Calculated properties

With HSE06@PBE, we obtain for CuAu-ordered GaAlN2 (space group P-4m2) a calculated largest energy gap near the Fermi level of 4.170 eV and a calculated energy separation between the highest filled and lowest empty states of 4.170 eV.

Calculations on fluorite-type cobalt disilicide(111) surface (15.4 Å thick) with AM05 (remark: doubtful: it includes the strain energy of another functional's geometry) yield a specific surface energy of 1.70 J/m².

Calculations on Ni2HfSb (space group P63/mmc, No. 194) with RPBE yield a DOS near EF (about ±0.2 eV) of 0.681 states/eV per atom.

Calculations on a two-dimensional crystal of beta-gallium(II) selenide (space group P63/mmc, No. 194) (3-layer-thick film) with PBE+D3(BJ) yield an average nearest-neighbour interatomic distance of 2.468 Å, an out-of-plane distance between the outermost atoms of 20.80 Å and a mean layer spacing of 7.986 Å.

With revPBE, we obtain for CoYC2(010) surface (space group Amm2, No. 38) (11.3 Å thick) a calculated energy band gap of 0.00 eV.

With DFT (r2SCAN), we obtain for a neutral Xe interstitial in BeBr2 (space group Ibam) (30-atom cell, Be-rich) (remark: doubtful: it includes the strain energy of another functional's geometry) a defect formation energy of 2.43 eV.

With DFT (r2SCAN), we obtain for a (11-20) film of GaAl2Sb3 (about 9 Å thick ({110} on the underlying cubic axes), with Bi for the outermost Sb) an ionization potential (IP) of 4.52 eV.

With DFT (r2SCAN), we obtain for zinc-blende boron nitride(110) surface (3.8 Å thick) an average nearest-neighbour interatomic distance of 1.482 Å, a vertical distance between the film's topmost and bottommost nuclei of 2.618 Å and a smallest interatomic separation of 1.451 Å.

Calculations on MnZnTe2 (space group R3m) with DFT-PBEsol (remark: not the ground state) yield a mean atomic volume of 29.2 Å³/atom.

With PBEsol+D3(BJ), we obtain for a two-dimensional crystal of Sn2GeSe6 (space group P-31m, No. 162) (layer number N = 1) a calculated energy band gap of 0.42 eV.

With DFT-PBEsol, we obtain for a neutral Te vacancy in K4SnTe4 (space group P-43m) (36-atom cell, from the pure elements) a defect formation energy of 0.67 eV.

With rev-vdW-DF2, we obtain for a two-dimensional crystal of SiH (space group P-3m1, No. 164) (4-layer-thick film) a calculated energy band gap of 2.04 eV.

With HSE03, we obtain for a two-dimensional crystal of nickel dibromide (NiBr2) (space group R-3m, No. 166) (3-layer-thick film) a calculated energy band gap of 2.97 eV. Experimentally, NiBr2 (R-3m) has a band gap of 3.4 eV (film, 1 layer, 6 K, constant-current STS).

Calculations on the (010) surface of TaNbO5 (space group P21/m) (7.7 Å film) with DFT-PBE yield an ionization potential (IP) of 6.48 eV.

With HSE06@PBE, we obtain for the (110) surface of NaNO2 (space group Imm2) (9.1 Å film) an ionization potential (IP) of 7.00 eV.

With PBE+D3(BJ), we obtain for MoWTe2Se2 (space group Pm, No. 6) a ΔHf of -0.39 eV/atom.

Calculations on a two-dimensional crystal of MoWS2Te2 with DFT (r2SCAN) yield a directionally averaged hole effective mass (harmonic mean) of 3.062 m_0.

With DFT (r2SCAN), we obtain for a neutral W-on-Nb antisite (W_Nb) in WNbS4 (space group P-6m2, No. 187) (24-atom simulation cell, with respect to the elemental phases) (remark: doubtful: it includes the strain energy of another functional's geometry) a defect formation energy of 0.63 eV.

With DFT-PBEsol, we obtain for a substitutional Cl impurity at the O site (Cl_O) (site 1 of 2) in Mo2PbCaO8 (space group I-4, No. 82) (doped with 6.25% chlorine) a cell spin magnetic moment of 1 μB and a highest spin moment of any atom of 0.357 μB.

With SevenNet-0 (machine-learned potential), we obtain for Ti2CN (space group P4/mmm) a mean atomic volume of 9.9 Å³/atom.

With DFT (r2SCAN), we obtain for a neutral vacant Pb site (Va_Pb) in wulfenite (lead(II) molybdate) (24-atom simulation cell, with respect to the elemental phases) a defect formation energy of 5.86 eV.

With DFT-PBEsol, we obtain for a substitutional O impurity at the N site (O_N) (site 4 of 4) in germanium(IV) nitride (Ge3N4) (space group P31c, No. 159) (1 out of 16) a cell parameter a of 8.309 Å, a unit cell dimension c of 6.040 Å, a mean dopant-site bond length (CN = 3) of 1.926 Å and a ΔV/V (per-atom volumes) of 2.087 %.

With DFT-PBEsol, we obtain for NiPtSi2 (space group Pmn21, No. 31) a ΔHf of -0.65 eV/atom.

With rev-vdW-DF2, we obtain for PbFCl-type bismuthyl bromide a calculated largest energy gap near the Fermi level of 2.121 eV and a calculated energy separation between the highest filled and lowest empty states of 2.121 eV. Experimentally, BiOBr (P4/nmm) has a band gap of 2.7 eV.

With PBE+D3(BJ), we obtain for a sheet of GaS (space group P-6m2) (1 layer) a cleaving energy of 0.29 J/m².

With r2SCAN+rVV10, we obtain for a two-dimensional crystal of InSb3Se3Te3 (space group Pm, No. 6) (2-layer-thick film) (remark: doubtful) an E_vac − E_CBM of 5.04 eV.

Calculations on a neutral vacant Mg site (Va_Mg) (site 1 of 2) in ordered Mg0.8Zn0.2O (space group R-3m, No. 166) (calculated in a cell of 40 atoms) with DFT (LDA) (remark: doubtful: the moment doesn't fit the electron count, so bands are partly filled on this k-mesh) yield a cell spin magnetic moment of 1.865 μB and a highest spin moment of any atom of 0.258 μB.

Calculations on a substitutional Sc impurity at the Ti site (Sc_Ti) in TaTiSi4 (space group F222, No. 22) (1 out of 6) with DFT (r2SCAN) yield an energy of substitution of 0.55 eV.

Calculations on a substitutional Ga impurity at the Al site (Ga_Al) (next to 9 Al and 3 Mo) in Al10MoNb (space group R-3, No. 148) (1 out of 40) with DFT (r2SCAN) yield an energy of substitution of 0.33 eV.

Calculations on a two-dimensional crystal of MoNbS2Se2 (space group Pm, No. 6) (layer number N = 1) with DFT (LDA) yield a DOS near EF (about ±0.2 eV) of 0.464 states/eV per atom.

With PET-OMat-S (machine-learned potential), we obtain for double perovskite MoZnBa2O6(110) surface (8.7 Å thick) a specific surface energy of 0.69 J/m².

With PBE+D3(BJ), we obtain for a two-dimensional crystal of ordered CuS0.5Te0.5 (space group P4mm, No. 99) (2-layer-thick film) a DOS near EF (about ±0.2 eV) of 0.655 states/eV per atom.